DFT results

| Compound | Space group | Case | expt. | Theory | Computed E_gap [eV] |
|---|---|---|---|---|---|
| Zr₂TaGe₆(001) | C222 | 6.9 Å thin film | - | HISS | 0.00 |
| Sr₂HfTe₄(100) | Pbam | 8.2 Å thin film | - | DFT-HSE06 | 1.69 |
| PbSnSTe(010) | P2₁/m | 6.5 Å thin film | - | GW (G₀W₀@r2SCAN) | 1.39 |
| FeCo₂Si₂ | Pmma | - | - | optB86b-vdW | 0.00 |
| Mg₂Ag₂In | - | (100) thin film, ca. 8 Å thick, in the ordered crystal's own setting, outermost Ag sites occupied by Hg | - | HISS | 0.00 |
| RuCrP2 | Pmc21 | (010) surface, 12.2 Å film | - | DFT-r2SCAN | 0.00 |
| Sr₃As₂P | P-62m | - | - | BEEF-vdW | 0.25 |
| triclinic niobium trisulphide | - | two-dimensional (2D) nanosheet, 1-layer-thick film | bulk NbS3 (P-1): band gap 1.0 eV (photoconduction edge) | GAM | 0.60 |
| Sr₂La₄Sn₃O₂(101) | I4/mmm | 14.5 Å thin film | - | vdW-DF-C09 | 0.00 |
| Sc₃PtZn₃Si₂(10-10) | P-62m | 16.9 Å thin film | - | DFT-r2SCAN | 0.00 |
| Tl₂HfSe₃(010) | P2₁/m | 5.9 Å thin film | - | BLYP | 1.54 |
| HgTl | Pm-3m | (110) surface, 5.3 Å film | - | DFT-HSE06 | 0.00 |
| CrRh₃ | P6₃/mmc | - | - | PBEsol+SOC | 0.00 |
| V7Ge | I4/mmm | (100) surface, 6.3 Å film | - | vdW-DF2 | 0.00 |
| monoclinic aluminum orthoniobate(110) | C2/m | 10.7 Å thin film | - | DFT-HSE06 | 5.04 |
| ordered PdIn₀.₇₅Al₀.₂₅ | P4/mmm | - | - | SOGGA | 0.00 |
| Ti₂Co₂Cu | P4/mbm | - | - | HSEsol | 0.00 |
| SnPbCd8Se2Te8 | Cmmm | - | - | BLYP | 0.00 |
| Cs₃ClBr₂(10-10) | P-3m1 | 13.0 Å thin film | - | DFT-HSE06 | 4.07 |
| ZnGa₄Al₅(110) | P2/m | 6.1 Å thin film | - | DFT-r2SCAN | 0.00 |
| KScSe2 | R-3m | (11-20) surface, 3.9 Å film | - | DFT-r2SCAN | 2.77 |
| AlSnS₂ | I4/mcm | - | - | v2-sregTM | 0.00 |
| CsKNaP | P-3m1 | - | - | DFT-HSE06 | 0.75 |
| AgCdAlTe₃(010) | Cm | 11.1 Å thin film | - | HISS+SOC | 2.40 |
| Rh₂NiGe | Fm-3m | - | - | vdW-DF-C09 | 0.00 |
| InAl3PAs3 | P3m1 | (11-20) surface, 4.0 Å film | - | DFT-PBEsol | 1.93 |
| dititanium carbide(100) | Pnma | 9.9 Å thin film | - | DFT-HSE06 | 0.00 |
| Mg₂ZnN₂(100) | C2/m | 4.6 Å thin film | - | HISS | 0.79 |
| CoAu2CuSn4 | P3m1 | (11-20) surface, 6.2 Å film | - | r2SCAN+rVV10 | 0.00 |
| InGa₄As₃Sb₂(11-20) | R3m | 6.3 Å thin film | - | DFT-HSE06 | 0.74 |
| In₂AlF₆(010) | C2/m | 14.5 Å thin film | - | DFT-r2SCAN | 0.00 |
| Cd2HgSSe2 | I-4m2 | (100) surface, 4.3 Å film | - | DFT-HSE06 | 2.40 |